{"compound": "Fe5Co7", "space_group": "No. 156", "system": "iridium replacing cobalt (site 7 of 7), doped with 14.3% iridium", "method": "PBEsol+DMFT", "largest instantaneous d-shell magnetic moment [μ_B]": 2.243}
{"compound": "Rb4SSe", "space_group": "R-3m", "system": "(11-20) surface, 11.0 Å film", "method": "PBEsol+D3", "remark": "doubtful: it includes the strain energy of another functional's geometry", "surface formation energy [J/m2]": 0.4}
{"compound": "Cu2Al5", "system": "(101) film, about 8 Å thick, with Co for the outermost Cu", "method": "AM05", "remark": "doubtful", "density of states within about 0.2 eV of the Fermi energy [states/eV per atom]": 0.594, "maximum site-projected spin moment [μ_B]": 0.894}
{"compound": "Ti4NbN4", "space_group": "No. 87", "system": "neutral titanium monovacancy, 36-atom supercell", "method": "r2SCAN+SOC", "density of states within about 0.4 eV of the Fermi energy [states/eV per atom]": 0.433}
{"compound": "RuCuAl4", "space_group": "P4/nbm", "system": "(101) surface, 11.7 Å film", "method": "PBEsol", "surface formation energy [J/m2]": 1.5}
{"compound": "Cd2HgS2Se", "space_group": "No. 44", "system": "arsenic replacing selenium, 1 out of 5", "method": "r2SCAN+D3(BJ)", "net μ_spin per cell [μ_B]": 1, "maximum site-projected spin moment [μ_B]": 0.252}
{"compound": "Be2C", "space_group": "No. 225", "method": "r2SCAN+D3(BJ)", "V/N [A^3/atom]": 7, "experimental value": "volume = 6.77 Å³/atom (diffraction)"}
{"compound": "Sc5Ti3N8", "space_group": "No. 166", "system": "neutral titanium-on-scandium antisite (site 3 of 3), 32-atom supercell", "method": "HSEsol", "density of states within about 0.4 eV of the Fermi energy [states/eV per atom]": 0.217}
{"compound": "Ti2Rh3Cu", "space_group": "No. 164", "system": "neutral rhodium monovacancy (next to 3 Cu, 6 Rh and 5 Ti), 36-atom supercell", "method": "HISS", "density of states within about 0.4 eV of the Fermi energy [states/eV per atom]": 0.248}
{"compound": "CdI2-type SiS2", "space_group": "No. 164", "system": "carbon replacing sulfur, 1 out of 48", "method": "HSE06+D3(BJ)", "substitution energy E_sub [eV]": 4.8}
{"compound": "Y4SiAs2Se", "space_group": "No. 119", "method": "mBEEF", "density of states within about 0.4 eV of the Fermi energy [states/eV per atom]": 0.134}
{"compound": "Na2LiRhH6", "space_group": "No. 225", "system": "magnesium replacing lithium, 1 out of 4", "method": "r2SCAN", "calculated largest gap near E_F [eV]": 2.024, "calculated energy gap between occupied and unoccupied states [eV]": 0.000}
{"compound": "SrLaAgSTe2", "space_group": "No. 63", "method": "BEEF-vdW", "calculated E_g (direct) [eV]": 1.495}
{"compound": "NaBa3SrTa3O12", "space_group": "No. 166", "method": "PBEsol", "remark": "doubtful: the cell and its end members may not have kept one structure", "E_mix (ref. NaBa4Ta3O12 and NaSr4Ta3O12, both Im-3m) [meV per atom]": 1.302}
{"compound": "PtNiPb2O6", "space_group": "R3", "method": "HSE12", "remark": "not the ground state", "density of states within about 0.4 eV of the Fermi energy [states/eV per atom]": 0.000, "maximum site-projected spin moment [μ_B]": 1.776}
{"compound": "Fe5Sn", "space_group": "No. 12", "method": "r2SCAN", "magnetic moment [μB/atom]": 2.2}
{"compound": "RbCdBiBr5Cl", "space_group": "No. 1", "method": "PBEsol", "V/N [A^3/atom]": 37}
{"compound": "CoTiO3", "space_group": "R-3", "method": "PBEsol", "magnetic moment [μB/atom]": 0.6}
{"compound": "Y4ScS4", "space_group": "I4/m", "system": "In substituting for Sc, 1 in 4", "method": "r2SCAN", "length of lattice vector a [angstrom]": 8.595, "cell length c [angstrom]": 5.479, "mean distance between the dopant and its 4 nearest neighbours [angstrom]": 2.884, "per-atom volume change ΔV/V_0 [%]": 1.714}
{"compound": "CsTi5Se8", "space_group": "C2/m", "system": "As substituting for Se (site 3 of 4), 1 in 16", "method": "PET-OMAD-S (machine-learned potential)", "substitution energy E_sub [eV]": 1.2}
{"compound": "Pd2P2O7", "space_group": "C2/c", "system": "Au substituting for Pd (site 2 of 2), 1 in 8", "method": "HSE06", "calculated largest gap near E_F [eV]": 2.253, "calculated energy gap between occupied and unoccupied states [eV]": 2.253, "net μ_spin per cell [μ_B]": 1, "maximum site-projected spin moment [μ_B]": 0.600}
{"compound": "HgZn3Se2Te2", "space_group": "P3m1", "system": "P substituting for Se (next to 4 Zn), 1 in 8", "method": "MS-B86bl", "calculated largest gap near E_F [eV]": 0.333, "calculated energy gap between occupied and unoccupied states [eV]": 0.000}
{"compound": "W2CoRuCu3Ni", "space_group": "C2/m", "method": "r2SCAN+rVV10", "density of states within about 0.4 eV of the Fermi energy [states/eV per atom]": 0.800, "spin polarisation of the electronic states near the Fermi level [%]": 9.93, "maximum site-projected spin moment [μ_B]": 1.711}
{"compound": "Na2TiO3", "system": "(001) film, about 8 Å thick, with Ag for the outermost Na", "method": "HSEsol", "calculated VBM–CBM gap [eV]": 3.9}